{"compound": "CdPo", "space_group": "#216", "method": "DFT (PBEsol)", "volume [Å³ per atom]": 37.3, "measured": "volume = 37.01 Å³/atom (diffraction)"}
{"compound": "TiSnS3Se", "space_group": "Pm", "system": "at 2 GPa", "method": "HSEsol", "theoretical band gap [eV]": 0.00}
{"compound": "Ti3AgN", "space_group": "#194", "method": "AM05", "theoretical band gap [eV]": 0.00}
{"compound": "Sr2PdAgN", "space_group": "#123", "method": "DFT (PBEsol)", "bulk modulus [GPa]": 65}
{"compound": "Pb4SSe2Te", "space_group": "#160", "system": "under 1.5 GPa pressure", "method": "DFT (r2SCAN)", "lowest optical phonon at the zone centre (negative if imaginary) [cm⁻¹]": 35.09}
{"compound": "ordered Ga0.25Al0.75N", "space_group": "#166", "method": "DFT (PBEsol)", "theoretical smallest direct gap [eV]": 3.804, "measured": "Ga0.25Al0.75N (alloy, wurtzite, P63mc): band gap = 5.25 eV (film, 300 K, deep-UV photoluminescence)"}
{"compound": "SrCaPt3Zn", "space_group": "R3m", "system": "at 15 GPa", "method": "DFT (r2SCAN)", "lattice constant a [Å]": 5.446, "lattice constant c [Å]": 12.09, "density [g/cm³]": 12.49, "mean distance to the nearest neighbour [Å]": 2.694, "shortest distance from Pt to its first shell of neighbours [Å]": 2.553, "longest distance from Pt to its first shell of neighbours [Å]": 3.119}
{"compound": "BaMgAu2", "space_group": "#166", "method": "hybrid DFT (HSE06)", "bulk modulus [GPa]": 43}
{"compound": "InBPAs", "space_group": "#25", "method": "DFT (r2SCAN)", "density [g/cm³]": 4.889, "mean distance to the nearest neighbour [Å]": 2.252, "lattice constant a [Å]": 3.219, "lattice constant b [Å]": 3.362, "lattice constant c [Å]": 14.53, "mean distance from the B site to its 4 nearest neighbours [Å]": 2.000}
{"compound": "Rh3Cu", "space_group": "P4/mmm", "method": "MGGAC", "density of states within about 0.2 eV of the Fermi level [states/eV per atom]": 0.981, "mean Fermi velocity [10⁵ m/s]": 3.989}
{"compound": "Pt", "space_group": "#194", "method": "DFT (r2SCAN)", "remark": "without LO-TO splitting", "highest zone-center phonon [cm⁻¹]": 183}
{"compound": "BaLa2S4", "space_group": "#227", "method": "DFT (PBEsol)", "formation energy [eV per atom]": -2.13}
{"compound": "LuCuO2", "space_group": "#194", "system": "-1.5% biaxial strain parallel to (10-10)", "method": "r2SCAN+D3(BJ)-ATM", "energy relative to the unstrained cell [meV/atom]": 6.162, "mean in-plane stress, positive in tension [GPa]": -4.651}
{"compound": "CaAu2Ge2", "space_group": "#139", "system": "using the CaPd2Ge2 cell parameters", "method": "DFT (r2SCAN)", "mean distance to the nearest neighbour [Å]": 2.604, "mean distance from the Au site to its 4 nearest neighbours [Å]": 2.548}
{"compound": "ScPd4CuGa2", "space_group": "#123", "method": "DFT (r2SCAN)", "formation energy [eV per atom]": -0.67}
{"compound": "hexagonal Mn3Sn", "space_group": "#194", "method": "WC", "density of states within about 0.2 eV of the Fermi level [states/eV per atom]": 0.840, "spin polarisation near the Fermi level [%]": -25.77, "largest spin moment on one atom [μB]": 3.242, "measured": "ordered moment = 3 μB (hexagonal, AB-stacked breathing kagome, for Mn, neutron diffraction)"}
{"compound": "τ-MnAl", "space_group": "P4/mmm", "system": "+1% uniaxial strain along [100]", "method": "DFT (LDA)", "magnetic moment [μB per atom]": 1.01}
{"compound": "Ni2PdSn", "space_group": "#194", "method": "DFT (PBEsol)", "bulk modulus [GPa]": 169}
{"compound": "Ag2CdVS2Te2", "space_group": "#42", "method": "hybrid DFT (HSE06)", "magnetic moment [μB per atom]": 0.13}
{"compound": "Rh", "space_group": "#194", "method": "hybrid DFT (HSE06)", "remark": "doubtful", "density of states within about 0.2 eV of the Fermi level [states/eV per atom]": 1.052}
{"compound": "ordered Ba0.5Ca0.5As", "space_group": "#187", "system": "uniaxial strain ∥ [1-100]: +2%", "method": "DFT (r2SCAN)", "lowest optical phonon at the zone centre (negative if imaginary) [cm⁻¹]": 94.30}
{"compound": "Cd3Al3Bi3SeS2", "space_group": "#8", "method": "hybrid DFT (HSE06)", "theoretical smallest direct gap [eV]": 0.247}
{"compound": "Mg4ZnS3Se2", "space_group": "#160", "system": "+1% biaxial strain parallel to (0001)", "method": "hybrid DFT (HSE06)", "theoretical smallest direct gap [eV]": 3.232}
{"compound": "ScHf4", "space_group": "#87", "method": "DFT (r2SCAN)", "density of states within about 0.4 eV of the Fermi level [states/eV per atom]": 1.338, "highest zone-centre vibration of the computed cell [cm⁻¹]": 201.5}
{"compound": "Na2SnTeO6", "space_group": "#146", "method": "r2SCAN+D3(BJ)-ATM", "static dielectric constant": 7.3}
{"compound": "InBr3", "space_group": "C2/m", "method": "HSE06+D3", "lattice constant a [Å]": 6.791, "lattice constant b [Å]": 11.75, "lattice constant c [Å]": 6.900, "density [g/cm³]": 4.509, "mean distance to the nearest neighbour [Å]": 2.688, "β of the conventional cell [°]": 108.5, "measured": "a = 6.646, b = 11.641, c = 6.633 Å (diffraction, on the paper's own axes), density = 4.74 g/cm³ (monoclinic)"}
{"compound": "CuC2N2Se2", "space_group": "#2", "method": "TASK", "magnetic moment [μB per atom]": 0.14}
{"compound": "CdIn2SnO6", "space_group": "#146", "system": "+3% [1-100] uniaxial strain, lateral dimensions fixed", "method": "SevenNet-0 (machine-learned potential)", "energy relative to the unstrained cell [meV/atom]": 8.463, "uniaxial stress, positive in tension [GPa]": 6.537}
{"compound": "Rh2PdAuNi4Ge4", "space_group": "#107", "system": "+0.8% biaxial strain parallel to (001)", "method": "DFT (PBEsol)", "remark": "without LO-TO splitting", "highest zone-center phonon [cm⁻¹]": 311}
{"compound": "CuGa7", "space_group": "#225", "method": "DFT (PBEsol)", "volume [Å³ per atom]": 16.5}
{"compound": "Ti2Nb5", "space_group": "#166", "method": "DFT (PBEsol)", "elastic constant C33 [GPa]": 211.0, "elastic constant C44 [GPa]": 42.19, "Poisson's ratio (Hill average)": 0.389, "longitudinal speed of sound in a polycrystal [km/s]": 5.266, "transverse speed of sound in a polycrystal [km/s]": 2.243, "elastic Debye temperature [K]": 292.5}
{"compound": "CaCdSe2", "space_group": "#166", "method": "AM05", "volume [Å³ per atom]": 24.1}